HgZnSTe (R3m) was studied in SevenNet-0 (machine-learned potential), where its G_Hill equals 13.73 GPa, its modulus of elasticity (Hill average) equals 37.38 GPa, its C11 equals 65.22 GPa, its C12 equals 34.74 GPa, its C13 equals 32.04 GPa and its C33 equals 77.27 GPa. Ga3AlBN5 (R3m) was studied in PET-OMAD-S (machine-learned potential), where its G_Hill equals 80.76 GPa, its modulus of elasticity (Hill average) equals 214.1 GPa, its C11 equals 296.0 GPa, its C12 equals 196.9 GPa, its C13 equals 97.84 GPa and its C33 equals 468.7 GPa. Within PET-MAD-S 1.6 (machine-learned potential), Ra2Sr2SiGe (P-4m2) (on the lattice of Ba2Sr2SiGe) is found to have a G_Hill of 14.30 GPa, a modulus of elasticity (Hill average) of 37.51 GPa, a C11 of 51.04 GPa, a C12 of 32.81 GPa, a C13 of 15.36 GPa and a C33 of 69.35 GPa. Within PET-OMat-S (machine-learned potential), PdCuAu6 (I4/mmm) is found to have a G_Hill of 17.75 GPa, a modulus of elasticity (Hill average) of 51.08 GPa, a C11 of 155.1 GPa, a C12 of 126.5 GPa, a C13 of 133.6 GPa and a C33 of 148.3 GPa. Within SevenNet-l3i5 (machine-learned potential), NbNi3 (Pmmn) is found to have a G_Hill of 53.18 GPa, a modulus of elasticity (Hill average) of 146.5 GPa, a Poisson's ratio (Hill) of 0.377, a longitudinal wave speed c_L in a polycrystal of 5.475 km/s, a shear sound speed (polycrystalline) of 2.432 km/s and a Debye temperature (elastic) of 352.8 K. Within PET-OMat-S (machine-learned potential), ScNi2Zn (P4/mmm) is found to have a G_Hill of 48.12 GPa, a modulus of elasticity (Hill average) of 127.6 GPa, a C11 of 150.8 GPa, a C12 of 119.7 GPa, a C13 of 88.53 GPa and a C33 of 206.0 GPa. Within SevenNet-0 (machine-learned potential), calcium pentafluoroaluminate (CaAlF5) (Immm) is found to have a G_Hill of 36.55 GPa, a modulus of elasticity (Hill average) of 95.06 GPa, a highest zone-center phonon frequency of the computed cell of 641.5 1/cm, a Poisson's ratio (Hill) of 0.300, a longitudinal wave speed c_L in a polycrystal of 6.786 km/s and a shear sound speed (polycrystalline) of 3.625 km/s. BaAgNiAl5 (Imm2) was studied in PET-OMat-S (machine-learned potential), where its G_Hill equals 42.99 GPa, its modulus of elasticity (Hill average) equals 105.7 GPa, its Poisson's ratio (Hill) equals 0.230, its longitudinal wave speed c_L in a polycrystal equals 5.152 km/s, its shear sound speed (polycrystalline) equals 3.052 km/s and its Debye temperature (elastic) equals 372.4 K. HfSiGe2O8 (P-1) (P-1 order with 50% unlike pairs) was studied in MACE-MPA-0 (machine-learned potential), where its G_Hill equals 126.2 GPa, its modulus of elasticity (Hill average) equals 317.2 GPa, its highest zone-center phonon frequency of the computed cell equals 843.8 1/cm, its configurational energy relative to the ordered C2/m structure containing 67% unlike pairs equals 9.267 meV per atom, its Poisson's ratio (Hill) equals 0.256 and its longitudinal wave speed c_L in a polycrystal equals 7.591 km/s. Within CHGNet 0.3.0 (machine-learned potential), LuNi2TaO6 (R3) is found to have a G_Hill of 49.94 GPa, a modulus of elasticity (Hill average) of 133.5 GPa, a C11 of 211.1 GPa, a C12 of 114.7 GPa, a C13 of 100.8 GPa and a C33 of 180.6 GPa. TiNbMo14 (Cmmm) was studied in PET-MAD-S 1.6 (machine-learned potential), where its G_Hill equals 91.63 GPa, its modulus of elasticity (Hill average) equals 232.6 GPa, its Poisson's ratio (Hill) equals 0.269, its longitudinal wave speed c_L in a polycrystal equals 5.471 km/s, its shear sound speed (polycrystalline) equals 3.074 km/s and its Debye temperature (elastic) equals 405.1 K. KHSO3 (P-1) was studied in MACE-MPA-0 (machine-learned potential), where its G_Hill equals 8.79 GPa, its modulus of elasticity (Hill average) equals 22.42 GPa, its Poisson's ratio (Hill) equals 0.276, its longitudinal wave speed c_L in a polycrystal equals 3.622 km/s, its shear sound speed (polycrystalline) equals 2.016 km/s and its Debye temperature (elastic) equals 268.8 K. Ti4RuAl5 (P4/mmm) was studied in PET-OMat-S (machine-learned potential), where its G_Hill equals 68.75 GPa, its modulus of elasticity (Hill average) equals 172.3 GPa, its C11 equals 197.7 GPa, its C12 equals 70.75 GPa, its C13 equals 92.02 GPa and its C33 equals 146.3 GPa. Sc6O (P-31m) was studied in SevenNet-l3i5 (machine-learned potential), where its G_Hill equals 41.48 GPa, its modulus of elasticity (Hill average) equals 113.0 GPa, its C11 equals 199.4 GPa, its C12 equals 112.7 GPa, its C13 equals 107.2 GPa and its C33 equals 183.1 GPa. BaZnInGa2 (Imm2) was studied in PET-OMAD-S (machine-learned potential), where its G_Hill equals 29.16 GPa, its modulus of elasticity (Hill average) equals 72.53 GPa, its Poisson's ratio (Hill) equals 0.244, its longitudinal wave speed c_L in a polycrystal equals 3.611 km/s, its shear sound speed (polycrystalline) equals 2.102 km/s and its Debye temperature (elastic) equals 244.1 K. Cs2KHfOF5 (I4mm) was studied in DFT-LDA, where its G_Hill equals 21.88 GPa, its modulus of elasticity (Hill average) equals 57.07 GPa, its C11 equals 75.50 GPa, its C12 equals 47.97 GPa and its C13 equals 23.45 GPa. rock salt tin selenide (Fm-3m) (started as rocksalt) was studied in DFT-LDA, where its G_Hill equals 36.45 GPa, its modulus of elasticity (Hill average) equals 90.85 GPa, its Poisson's ratio (Hill) equals 0.246, its longitudinal wave speed c_L in a polycrystal equals 4.111 km/s, its shear sound speed (polycrystalline) equals 2.385 km/s and its Debye temperature (elastic) equals 267.3 K. As measured, SnSe (Pnma) has a shear modulus of 9.7 GPa (ultrasonic pulse echo), a Young's modulus of 26.4 GPa (ultrasonic pulse echo) and a transverse speed of sound of 1250 m/s (ultrasonic pulse echo). As measured, SnSe (orthorhombic Pnma) has a Debye temperature of 206 K (single crystal, calorimetric, heat capacity). As measured, SnSe (α, Pnma) has a Poisson's ratio of 0.22 and a longitudinal speed of sound of 2717 m/s. Within r²SCAN, YFeCd5 (P4/mmm) (remark: not the ground state; doubtful: the run may have ended in a false, metastable or unconverged electronic or spin state) is found to have a G_Hill of 21.78 GPa and a modulus of elasticity (Hill average) of 58.49 GPa. Within SevenNet-l3i5 (machine-learned potential), Cu2STe (R3m) is found to have a G_Hill of 11.66 GPa, a modulus of elasticity (Hill average) of 33.10 GPa, a C11 of 81.24 GPa, a C12 of 63.30 GPa, a C13 of 55.99 GPa and a C33 of 100.0 GPa. Ca2GaSe4 (P21/c) was studied in r²SCAN, where its G_Hill equals 19.35 GPa, its modulus of elasticity (Hill average) equals 48.62 GPa, its Poisson's ratio (Hill) equals 0.256, its longitudinal wave speed c_L in a polycrystal equals 3.724 km/s and its shear sound speed (polycrystalline) equals 2.132 km/s. Within DFT-LDA, GeBi2Sb2S7 (P-3m1) is found to have a G_Hill of 33.34 GPa, a modulus of elasticity (Hill average) of 81.79 GPa, a C11 of 115.3 GPa, a C12 of 31.13 GPa, a C13 of 29.76 GPa and a C33 of 59.30 GPa. Sc2ZrCo3 (P4/mmm) was studied in MACE-MPA-0 (machine-learned potential), where its G_Hill equals 55.31 GPa, its modulus of elasticity (Hill average) equals 143.8 GPa, its C11 equals 218.0 GPa, its C12 equals 76.22 GPa, its C13 equals 70.28 GPa and its C33 equals 211.6 GPa. GaN4 (C2/m) was studied in PET-OMat-S (machine-learned potential), where its G_Hill equals 53.55 GPa, its modulus of elasticity (Hill average) equals 136.5 GPa, its Poisson's ratio (Hill) equals 0.274, its longitudinal wave speed c_L in a polycrystal equals 6.372 km/s, its shear sound speed (polycrystalline) equals 3.553 km/s and its Debye temperature (elastic) equals 549.5 K. Within PET-OMat-S (machine-learned potential), ZnCu2Al2Se6 (P1) is found to have a G_Hill of 15.08 GPa, a modulus of elasticity (Hill average) of 39.96 GPa, a Poisson's ratio (Hill) of 0.325, a longitudinal wave speed c_L in a polycrystal of 3.539 km/s, a shear sound speed (polycrystalline) of 1.804 km/s and a Debye temperature (elastic) of 210.2 K. ScTi2B6 (P6/mmm) was studied in SevenNet-l3i5 (machine-learned potential), where its G_Hill equals 166.2 GPa, its modulus of elasticity (Hill average) equals 398.3 GPa, its C11 equals 480.2 GPa, its C12 equals 103.2 GPa, its C13 equals 120.1 GPa and its C33 equals 351.2 GPa. Rb2LiMnH6 (P-3m1) was studied in DFT-LDA, where its G_Hill equals 11.62 GPa, its modulus of elasticity (Hill average) equals 29.26 GPa, its C11 equals 42.51 GPa, its C12 equals 15.23 GPa, its C13 equals -0.25 GPa and its C33 equals 68.39 GPa. Within MACE-MPA-0 (machine-learned potential), Ta6CrMo5 (Immm) is found to have a G_Hill of 85.03 GPa, a modulus of elasticity (Hill average) of 231.3 GPa, a Poisson's ratio (Hill) of 0.360, a longitudinal wave speed c_L in a polycrystal of 5.370 km/s, a shear sound speed (polycrystalline) of 2.512 km/s and a Debye temperature (elastic) of 330.0 K. Y4ZrN5 (I4/m) was studied in PET-OMAD-S (machine-learned potential), where its G_Hill equals 138.5 GPa, its modulus of elasticity (Hill average) equals 335.4 GPa, its C11 equals 383.9 GPa, its C12 equals 100.6 GPa, its C13 equals 93.10 GPa and its C33 equals 396.9 GPa. Within PET-OMAD-S (machine-learned potential), La6ZrNbBi10 (P-31m) is found to have a G_Hill of 23.02 GPa, a modulus of elasticity (Hill average) of 60.53 GPa, a C11 of 83.20 GPa, a C12 of 44.23 GPa, a C13 of 33.03 GPa and a C33 of 103.0 GPa. Cs2Rb2TeSe (Aem2) was studied in MACE-MPA-0+D3(BJ) (machine-learned potential), where its G_Hill equals 6.61 GPa, its modulus of elasticity (Hill average) equals 17.48 GPa, its highest zone-center phonon frequency of the computed cell equals 97.95 1/cm, its E − E(Imma ordering) equals 0.359 meV per atom, its Poisson's ratio (Hill) equals 0.323 and its longitudinal wave speed c_L in a polycrystal equals 2.642 km/s. CoRuNi16 (C2/m) was studied in MACE-MPA-0 (machine-learned potential), where its G_Hill equals 98.47 GPa, its modulus of elasticity (Hill average) equals 256.4 GPa, its Poisson's ratio (Hill) equals 0.302, its longitudinal wave speed c_L in a polycrystal equals 6.175 km/s, its shear sound speed (polycrystalline) equals 3.290 km/s and its Debye temperature (elastic) equals 489.9 K. NaAlGeSe4 (I-4) (on the lattice of AgAlGeSe4) was studied in PET-OMAD-S (machine-learned potential), where its G_Hill equals 7.74 GPa, its modulus of elasticity (Hill average) equals 21.70 GPa, its C11 equals 43.96 GPa, its C12 equals 27.65 GPa, its C13 equals 36.36 GPa and its C33 equals 51.47 GPa.